{"formula": "Pb₂ZrSnO₆", "sg": "Pmm2", "xc": "DFT (r2SCAN)", "remark": "doubtful: it includes the strain energy of another functional's geometry", "E_form [eV atom⁻¹]": -2.22}
{"formula": "Zn5HgTe6", "sg": "P3m1", "xc": "MACE-MPA-0 (machine-learned potential)", "lowest zone-center optical phonon frequency (negative if imaginary) [cm-1]": 21.75}
{"formula": "PtNiTe₂", "sg": "P3̄m1", "xc": "DFT (PBE)", "calculated Eg [eV]": 0.00}
{"formula": "GaAlPSb", "sg": "P3m1", "case": "+3.38% shear strain between [1-100] and [0001]", "xc": "DFT (PBEsol)", "E_strain [meV per atom]": 2.379, "τ [GPa]": 0.915}
{"formula": "NbZr₂N₃", "sg": "P3̄m1", "xc": "DFT (PBE)", "electronic density of states near the Fermi level (within about 0.2 eV) [states/eV per atom]": 0.367}
{"formula": "CsHgBr₃", "sg": "Pm3̄m", "expt.": "volume = 38.42 Å³/atom (diffraction)", "xc": "DFT-LDA", "average volume per atom [Å3/atom]": 32.7}
{"formula": "LN-type zinc metatitanate", "case": "+1.5% [11̄00] uniaxial strain", "xc": "rigid-ion Morse (force field)", "average volume per atom [Å3/atom]": 10.2}
{"formula": "Fe₃Pt₂Ni₃", "sg": "P4̄m2", "xc": "DFT (PBE)", "average volume per atom [Å3/atom]": 12.6}
{"formula": "CdHgBr4", "sg": "P-4m2", "case": "+0.75% biaxial strain in the (001) plane", "xc": "GW (G0W0 from PBE)", "calculated Eg [eV]": 3.13}
{"formula": "Hf2Si2PI", "sg": "P4mm", "case": "+1% uniaxial strain along [001]", "xc": "DFT (PBEsol)", "mean transverse strain ε_trans [%]": -0.162}
{"formula": "KFeTiF6", "sg": "Imma", "xc": "PBE+U", "largest on-site spin moment [Bohr magnetons]": 3.790}
{"formula": "HfZr3C4", "sg": "Pm-3m", "case": "-2% uniaxial strain along [111]", "xc": "LAK", "electronic density of states near the Fermi level (within about 0.2 eV) [states/eV per atom]": 0.097}
{"formula": "Al2B2N3As", "sg": "Cm", "xc": "DFT-LDA", "electronic density of states near the Fermi level (within about 0.2 eV) [states/eV per atom]": 0.127}
{"formula": "Pt₄Zn₃Ga₃", "sg": "P2/m", "xc": "DFT (PBE)", "d_min(Pt–first shell) [Å]": 2.498, "maximum distance from Pt to its first-shell neighbors [Å]": 3.069}
{"formula": "MgZn3O4", "sg": "P3m1", "case": "+1% uniaxial strain along [0001]", "xc": "DFT (PBEsol)", "mean transverse strain ε_trans [%]": -0.322}
{"formula": "Mg₂LaPd₉", "sg": "R3̄m", "case": "using the Mg₂LaNi₉ cell parameters", "xc": "DFT (PBEsol)", "electronic density of states near the Fermi level (within about 0.4 eV) [states/eV per atom]": 0.524}
{"formula": "YMn₂Ge₂C", "sg": "P4/mmm", "case": "↑↓↑↓ spin stacking of (110) planes", "xc": "RPBE", "magnetization M [Bohr magnetons per atom]": 0.00}
{"formula": "hcp tantalum metal", "sg": "P6₃/mmc", "xc": "revPBE", "electronic density of states near the Fermi level (within about 0.2 eV) [states/eV per atom]": 1.238, "average Fermi velocity [10⁵ m/s]": 4.990}
{"formula": "GeSi2", "sg": "Cm", "case": "-2% uniaxial strain along [100]", "xc": "PET-MAD-S 1.6 (machine-learned potential)", "E_strain [meV per atom]": 3.639, "uniaxial stress σ (positive in tension) [GPa]": -2.741}
{"formula": "spinel CdY2Se4", "sg": "Fd-3m", "case": "+0.75% shear strain between [110] and [001]", "xc": "DFT (r2SCAN)", "mean nearest-neighbour distance [Å]": 2.726, "d_min(Se–first shell) [Å]": 2.671, "maximum distance from Se to its first-shell neighbors [Å]": 2.860}
{"formula": "β-GaAlO₃", "case": "(001) biaxial strain, ε∥ = -3%, ε⊥ = 0", "expt.": "GaAlO3 (alloy, R-3c): band gap = 6.45 eV (film, XPS energy-loss onset)", "xc": "PBE0@PBE", "calculated smallest valence-to-conduction band gap at the same k-point [eV]": 6.749}
{"formula": "Cd₂SSe", "sg": "P3m1", "xc": "HSE06@PBE", "calculated Eg [eV]": 1.43}
{"formula": "Li2PdH4", "sg": "I4/mmm", "case": "+1.5% biaxial strain in the (001) plane", "xc": "DFT (r2SCAN)", "average volume per atom [Å3/atom]": 9.7}
{"formula": "magnesium metaniobate (MgNb₂O₆)", "sg": "Cmmm", "expt.": "MgNb2O6 (Pbcn): formation enthalpy = -2576 kJ/mol (powder, DSC heat of reaction of MgO with Nb2O5)", "xc": "SevenNet-0 (machine-learned potential)", "E_form [eV atom⁻¹]": -2.60}
{"formula": "Ti₃NiSi₄", "sg": "Pmc2₁", "case": "(001) plane strained biaxially by +1%", "xc": "rSCAN", "calculated Eg [eV]": 0.00}
{"formula": "HfZrN₂", "sg": "P4/mmm", "case": "(001) biaxial strain, ε∥ = +2.4%, ε⊥ = 0", "xc": "optB88-vdW", "electronic density of states near the Fermi level (within about 0.2 eV) [states/eV per atom]": 0.329, "average Fermi velocity [10⁵ m/s]": 9.616}
{"formula": "scandium orthoaluminate (ScAlO₃)", "sg": "C2/m", "expt.": "ScAlO3 (Pnma): volume = 9.30 Å³/atom (diffraction)", "xc": "DFT (PBE)", "average volume per atom [Å3/atom]": 10.7}
{"formula": "TaSe2", "case": "sheet", "xc": "WC", "electronic density of states near the Fermi level (within about 0.2 eV) [states/eV per atom]": 0.792}
{"formula": "NiBrI", "sg": "R3m", "case": "(0001) plane strained biaxially by +3%", "xc": "MACE-MPA-0+D3(BJ) (machine-learned potential)", "average volume per atom [Å3/atom]": 27.1}
{"formula": "wurtzite CdSe", "sg": "P63mc", "case": "+1% uniaxial strain along [0001]", "xc": "PET-OMat-S+D3(BJ) (machine-learned potential)", "lowest zone-center optical phonon frequency (negative if imaginary) [cm-1]": 33.43}
{"formula": "rocksalt lead(II) selenide", "sg": "Fm3̄m", "case": "(111) plane strained biaxially by +2%", "expt.": "unstrained PbSe (Fm-3m): volume = 28.67 Å³/atom (298 K, diffraction)", "xc": "DFT (PBE)", "average volume per atom [Å3/atom]": 30.6}
{"formula": "GaAlNP", "sg": "Pmc2₁", "case": "(001) plane strained biaxially by +0.75%", "xc": "revPBE+D3", "calculated smallest valence-to-conduction band gap at the same k-point [eV]": 0.402}